* Sr4CaTe5 in I4/mmm, #139: DFT (PBEsol) cell volume per atom 35.1 Å^3/atom
* potassium silver trifluoride (KAgF3) in I4/mcm, #140: SevenNet-l3i5 (machine-learned potential) cell volume per atom 17.0 Å^3/atom; vs measured: KAgF3 (Cmmm): volume = 16.10 Å³/atom (diffraction)